Simulation summary

Formula  Symmetry  Case  Theory  Remark  Result  experimental value
ordered Mg$_{0.2}$Hg$_{0.8}$S  I$\bar{4}$m2  interstitial nickel atom  the study of a defect (r2SCAN+rVV10, against HSE06's band edges)  -  defect's formation energy in mid-gap, under the growth that favours it 0.95 eV; interstitial's formation energy in mid-gap, from its element 0.42 eV  -
B2 Hf1 O6 Tl2  R$\bar{3}$m  -  r2SCAN+rVV10  -  formation energy -2.5 eV per atom  -
Pt4 Rb1 Si4  I4/m  -  r2SCAN  -  shear modulus 61 GPa; Young's modulus 159 GPa  -
CrB-type NbB  Cmcm  (010) surface, sites: 1  RPA, on RPBE's structures  -  adsorption energy of H in the RPA -0.86 eV; adsorption energy of N in the RPA -2.60 eV; adsorption energy of H less that of N in the RPA 1.74 eV  -
Pb2As2O5  P21/c  -  r2SCAN  -  volume 18 Å³ per atom  volume = 17.26 Å³/atom (diffraction)
Pd2 Y6 Zn1  Immm  -  r2SCAN, with the LDA for the positron  -  positron lifetime in the perfect crystal 194 ps  -
Cd7 Cu16 S32 Si8 Zn1  Cm  gap: HSE06, wavelength: 589, thickness: 500  r2SCAN  -  computed Kane energy of the transition across the least direct gap 0.68 eV  -
Au2 Mg1 O4  I4$_{1}$/amd  (001) surface plane  r2SCAN+U+rVV10  -  ionization potential 6.4 eV  -
Hf3 Mg1 N4  C2/m  (31$\bar{1}$) surface plane  r2SCAN  -  adsorption energy of whole H2 in r2SCAN -0.13 eV  -
Bi6 O12 Sb1  R$\bar{3}$  neutral vacant oxygen site  r2SCAN  -  change of the net moment by a vacancy 0.00 μB  -
Sc1 Si16 Zr15  Cm  -  r2SCAN  -  shear modulus 96 GPa; Young's modulus 236 GPa  -
Ge3 Li1 P3  Pbam  -  r2SCAN  -  volume 21 Å³ per atom  -
Mo1 O6 Sr2 Zn1  I4/m  -  HSE06  -  net magnetic moment 0.0 μB per atom  -
ordered W$_{0.75}$Mo$_{0.25}$S$_{2}$  P$\bar{6}$m2  -  r2SCAN  -  formation energy -0.9 eV per atom  -
C16 Zr2Ni  I4/mcm  compare: mixture  RPBE  -  volume in RPBE 18.92 Å³ per atom; formation energy in RPBE -0.323 eV per atom  volume = 18.47 Å³/atom (diffraction), formation enthalpy = -93.61 kJ/mol (298 K, direct synthesis calorimetry)
Ca1 Cu4 Ga2  P4$_{2}$/mnm  -  r2SCAN  -  shear modulus 36 GPa; Young's modulus 95 GPa  -
Ag1 Au1 Te4  P2/c  -  r2SCAN  -  density 7.66 g/cm³; energy above competing phases -19 meV/atom; cohesive energy 2.65 eV/atom; states at Fermi level 0.02 per eV per atom  density = 8.16 g/cm³ (sylvanite)
Ga20 La12 O47 Se1  P1  (001) surface plane  r2SCAN  -  surface energy 1.2 J/m²  -
SmZn12  I4/mmm  (101) surface  RPBE  relaxed again to a volume 9% larger than its try's  adsorption energy of H by RPBE 0.08 eV  -
Be15 Co1 O16  Cm  -  r2SCAN  -  volume 7 Å³ per atom  -
B2 Ca1 Hf1 O6  R$\bar{3}$  -  PBE0  -  computed least direct gap 7.75 eV; computed band gap with spin-orbit coupling 7.73 eV; density 4.94 g/cm³; energy above competing phases -2 meV/atom  -
Ca1 Cd1 P2 Sr1  Cmc2$_{1}$  ISPIN = 1  r2SCAN  -  volume 26 Å³ per atom  -
KAgCO3  Ibca  -  HSE06  -  computed least direct gap 3.84 eV; computed band gap with spin-orbit coupling 3.80 eV  -
Pd3Te2  R32  -  revTPSS  -  computed band gap 0.0 eV  -